Calculations on TlLi2BiCl6 in R-3 (at 1 GPa) with SevenNet-0 (machine-learned potential) yield a cell volume per atom of 28.3 Å³/atom.

Calculations on PbCN2 in P63/mmc with mBEEF yield a cell volume per atom of 17.7 Å³/atom. In the lab, PbCN2 (Pna21) shows a volume of 15.75 Å³/atom (diffraction).